Calculations on Mg2CdZn3O6 [P3m1, trigonal] with DFT (PBEsol) yield an atomic volume of 10 Å³/atom. Calculations on Cu2SiO4 [I-42d, tetragonal] (+0.8% isotropic strain within the (001) plane) with DFT (PBEsol) (remark: doubtful) yield an atomic volume of 11 Å³/atom. With PET-OMat-S (machine-learned potential), we obtain for ZrCdNAs [R-3m, rhombohedral] an atomic volume of 18 Å³/atom. With DFT (PBEsol), we obtain for CrMn2Ga [Fm-3m, cubic] (remark: doubtful) an atomic volume of 11 Å³/atom. Calculations on BaAuSn [P63/mmc] with HSE06 hybrid DFT yield an atomic volume of 33 Å³/atom. With r2SCAN meta-GGA, we obtain for perovskite Ti3AlC (+1.2% isotropic strain within the (001) plane) an atomic volume of 15 Å³/atom. Calculations on Ta4Rh4Ga2BiSb [I-4, tetragonal] with DFT (PBEsol) yield an atomic volume of 19 Å³/atom. With optB86b-vdW, we obtain for Mg3Rh3Ge [R-3m, rhombohedral] an atomic volume of 16 Å³/atom. With DFT (PBEsol), we obtain for NaTlS2 [P-6m2, hexagonal] an atomic volume of 25 Å³/atom. With DFT (PBEsol), we obtain for RuIr2 [P-3m1] an atomic volume of 14 Å³/atom. Calculations on Mg2PbSiAs4 [I-4, tetragonal] with DFT-LDA yield an atomic volume of 25 Å³/atom. With r2SCAN meta-GGA, we obtain for YScV2O8 [I-4m2, tetragonal] an atomic volume of 13 Å³/atom. Calculations on Al3PO7 [R3m, rhombohedral] with DFT-LDA yield an atomic volume of 10 Å³/atom. Calculations on MoC [Cmcm] with r2SCAN-L yield an atomic volume of 11 Å³/atom. With PET-OMat-S+D3(BJ) (machine-learned potential), we obtain for Mg6SSe5 [C2/m, monoclinic] an atomic volume of 19 Å³/atom. Calculations on ordered Hf0.5Zr0.5Mn2 [F-43m, cubic] with HSE06 hybrid DFT (remark: doubtful) yield an atomic volume of 18 Å³/atom. Calculations on InB2P2Sb [P3m1, trigonal] with revTPSS yield an atomic volume of 18 Å³/atom. Calculations on TaNi6Sn [P4/mmm, tetragonal] with rev-vdW-DF2 yield an atomic volume of 12 Å³/atom. Calculations on marcasite-type FeSe2 [Pnnm] (at 8 GPa) with DFT-LDA yield an atomic volume of 15 Å³/atom. In experiments on FeSe2 (Pnnm) at ambient pressure, the volume is 16.48 Å³/atom (50 K, diffraction). With r2SCAN meta-GGA, we obtain for RbZnSbCl6 [P312, trigonal] an atomic volume of 31 Å³/atom. Calculations on Fr2CuCl5 [P4/mmm, tetragonal] with HSE06 hybrid DFT yield an atomic volume of 36 Å³/atom. With DFT (PBEsol), we obtain for MnAg2 [P4/nmm] (remark: not the ground state) an atomic volume of 15 Å³/atom. Calculations on ordered Mg0.25Zn0.75Se [P-43m, cubic] with HSE06 hybrid DFT yield an atomic volume of 24 Å³/atom. With MACE-MPA-0 (machine-learned potential), we obtain for V2MoO8 [Cmm2, orthorhombic] (ε_[010] = -1.5%, uniaxial) an atomic volume of 14 Å³/atom. In the lab, unstrained V2MoO8 (Cmm2) shows a volume of 13.18 Å³/atom (diffraction).